formula	space group	system	expt.	method	remark	result
BaO5Ti2	C2/m, #12	-	-	PBE	-	hole effective mass (harmonic mean over directions) 3.705 mₑ
CoCu2	I4/mmm, #139	-	-	MACE-MPA-0 (machine-learned potential)	-	G_VRH 59.03 GPa; E_Hill 156.2 GPa; C11 259.9 GPa; C12 73.87 GPa; C13 118.5 GPa; C33 187.5 GPa
BiCuOSe	P4/nmm, #129	at 7.5 GPa	-	LDA	-	lowest zone-center optical phonon frequency (negative if imaginary) 67.78 cm-1
rock-salt HfC	Fm-3m	at 5 GPa	HfC (Fm-3m) at ambient pressure: a = 4.64 Å (powder, X-ray diffraction); HfC (NaCl type, Fm-3m) at ambient pressure: density 12.6 g/cm³	PBEsol	-	lattice constant a 4.576 angstrom; density 13.20 g cm⁻³; average nearest-neighbor distance 2.288 angstrom; shortest bond length from C to its first coordination sphere 2.288 angstrom; longest C–X distance (X = first-shell neighbor) 2.288 angstrom; volumetric strain -1.866 %
O3ScY	P3m1, #156	-	-	PBE	-	lowest zone-center optical phonon frequency (negative if imaginary) 148.9 cm-1; mean electronic dielectric constant ε_∞ 4.756; isotropically averaged refractive index n(λ → ∞) 2.181; linear birefringence (e-ray index minus o-ray index) -0.069
HgMn2Te3	I-4m2, #119	-	-	PET-OMat-S (machine-learned potential)	not the ground state	lowest zone-center optical phonon frequency (negative if imaginary) 29.45 cm-1
Al5NP4	Imm2, #44	under uniaxial strain of +1.6% in the [010] direction, other dimensions fixed	-	PET-OMAD-S (machine-learned potential)	-	strain energy per atom 2.714 meV/atom; σ_uniaxial (tensile > 0) 2.971 GPa
CaClH	P6_3/mmc, #194	-	CaClH (PbClF type, P4/nmm): density 2.45 g/cm³ (298 K)	PBEsol	-	density 2.577 g cm⁻³; average nearest-neighbor distance 2.444 angstrom; lattice constant a 3.793 angstrom; c-axis length 7.918 angstrom; average Ca-site bond length (3 nearest neighbors) 2.190 angstrom
Sn	Pm-3m	-	-	optB88-vdW	-	electronic density of states near the Fermi level (within about 0.4 eV) 0.617 states/eV per atom; Γ-point frequency of the computational cell's topmost phonon branch 114.7 cm-1
AgBiBr6CsK	F-43m, #216	(110) biaxial strain, ε = +0.75%	-	PBEsol	-	calculated E_gap 1.06 eV
ordered Sn0.25Si0.75	Cmcm, #63	in the GeSi3 lattice	-	r2SCAN	-	elastic-constant Debye temperature T_D 438.2 K
BiSBr	-	sheet	-	PBEsol	-	electron band mass 0.14 mₑ
HgMgTe3Zn	P3m1, #156	(0001) biaxial strain, ε = -3%	-	MACE-MPA-0 (machine-learned potential)	-	strain energy per atom 15.14 meV/atom; avg. in-plane stress (+ = tension) -2.491 GPa
MgScAlO4	R3m	+0.8% uniaxial strain along [11-20]	-	PBEsol	-	strain energy per atom 0.368 meV/atom; σ_uniaxial (tensile > 0) 1.518 GPa
SbSe2	C2/c	-	-	PBEsol	-	atomic volume 27.5 Å³ per atom
AgCo	P-3m1, #164	-	-	LDA	-	electronic density of states near the Fermi level (within about 0.2 eV) 0.646 states/eV per atom; average electron speed at the Fermi level 4.390 10⁵ m/s; spin polarization P close to the Fermi level -51.73 %; max. atomic spin moment m_s 1.665 μ_B